Calculated properties

| Crystal | Symmetry | System | experiment | Theory | Remark | Result |
|---|---|---|---|---|---|---|
| tetragonal Cr₂CoAl₃ | No. 123 | - | - | MVS | not the ground state | calculated band-gap energy 0.00 eV |
| monoclinic Ca₂HfSnO₆ | No. 12 | - | - | PBEsol | - | polycrystalline shear modulus in the Voigt-Reuss-Hill approximation 86.65 GPa; polycrystalline Young's modulus (Hill) 221.6 GPa; ν_VRH 0.279; polycrystalline P-wave velocity 6.732 km/s; transverse elastic wave velocity in the polycrystal 3.730 km/s |
| trigonal KCdTlCl₆ | No. 149 | - | - | r2SCAN+SOC | - | formation energy from the elements -1.37 eV atom⁻¹ |
| rhombohedral InGa₅AlSb₇ | No. 160 | - | - | r2SCAN | doubtful: the gap is so narrow that the bands may be inverted | electron effective mass 0.02 m₀ |
| cubic NiGaSn | No. 216 | - | - | r2SCAN | - | compression modulus 106 GPa |
| MgO | P63/m | - | MgO (Fm-3m): thermal conductivity = 38 W/(m K) (ceramic, 298 K), thermal conductivity = 60 W/(m K) (295 K), thermal conductivity = 38 W/(m K) (polycrystal, 311 K, spectroscopically pure) | PET-OMAD-S (machine-learned potential) | - | mean phonon thermal conductivity κph at a temperature of 300 K 36.30 W m-1 K-1; κph(300 K) perpendicular to the c axis 24.09 W m-1 K-1; phonon thermal conductivity along the c-axis at 300 K 60.70 W m-1 K-1; directionally averaged lattice thermal conductivity at 300 K without isotope scattering 38.38 W m-1 K-1 |
| tetragonal MgMnSn | No. 129 | - | - | HSE06 | - | magnetization M 1.41 μB/atom |
| orthorhombic NbAuLi | No. 67 | - | - | WC | - | N(E) within ~0.2 eV of EF 0.473 states/eV per atom |
| monoclinic In₂PbGeTe₂ | No. 8 | +2% equibiaxial strain in (001) | - | rVV10 | without LO-TO splitting | highest optical phonon frequency at Γ 199 cm-1 |
| triclinic SrCu₂SiS₃Se | No. 1 | +1.6% biaxial strain parallel to (001), zero out-of-plane strain | - | HSE06 | - | calculated band-gap energy 2.68 eV |
| Tl2VF6 | Fm-3m | +0.8% uniaxial strain along [111] | - | r2SCAN | - | volume per atom 17.2 Å^3/atom |
| monoclinic InAl₃P₂Sb₂ | No. 8 | +2% biaxial strain parallel to (001), zero out-of-plane strain | - | HSE06 | - | calculated lowest direct bandgap 1.630 eV; E_strain 9.633 meV per atom; average in-plane stress (σxx + σyy)/2 (tensile > 0) 2.873 GPa |
| trigonal GaAl₂N₃ | No. 164 | +1% axial strain in the [11-20] direction | GaAl2N3 (alloy, P63mc): band gap = 4.87 eV (film, optical transmittance and reflectance) | HLE16 | - | calculated lowest direct bandgap 4.260 eV |
| tetragonal Ga₂SiSe | No. 122 | -1% equibiaxial strain in (100) | - | r2SCAN | without LO-TO splitting | highest optical phonon frequency at Γ 414 cm-1 |
| triclinic Hg₂InAlI₄ | No. 1 | +2.25% equibiaxial strain in (001) | - | PBEsol | - | volume per atom 38.0 Å^3/atom |
| Ta2TiSi3C6 | P3m1 | +1.2% shear strain between [0001] and [11-20] | - | HSE06 | - | N(E) within ~0.4 eV of EF 0.248 states/eV per atom; E_strain 0.237 meV per atom; shear stress τ 0.628 GPa |
| HfTe | P-6m2 | at 8 GPa | - | rev-vdW-DF2 | - | volume per atom 22.1 Å^3/atom |
| orthorhombic W₂TiCr₃ | No. 38 | - | - | PBEsol | - | Debye temperature derived from elastic moduli 416.2 K |
| tetragonal LuNi₂B₂C | No. 139 | +1% axial strain in the [001] direction | - | HSE06 | - | N(E) within ~0.2 eV of EF 0.409 states/eV per atom; E_strain 0.492 meV per atom; axial stress under uniaxial loading (tensile positive) 1.984 GPa |
| tetragonal LiAlI₄ | No. 82 | - | - | SG4 | doubtful: it relaxed to a cell whose proportions differ from the given one's by over 8% | harmonic average of the effective mass of holes over crystal directions 1.377 m₀ |
| hexagonal MoAl₃ | No. 194 | - | - | PET-OMat-S (machine-learned potential) | - | lowest optical phonon frequency at Γ (imaginary shown as negative) -109.4 cm-1 |
| tetragonal CuCd₂GaSe₄ | No. 82 | -2.4% equibiaxial strain in (110) | - | SevenNet-l3i5 (machine-learned potential) | without LO-TO splitting | highest optical phonon frequency at Γ 229 cm-1 |
| orthorhombic La₃SnO | No. 44 | - | - | HSE06 | doubtful: it includes the strain energy of another functional's geometry | formation energy from the elements -1.53 eV atom⁻¹ |
| tetragonal Sr₂LaCu | No. 99 | - | - | mBEEF | - | volume per atom 37.8 Å^3/atom |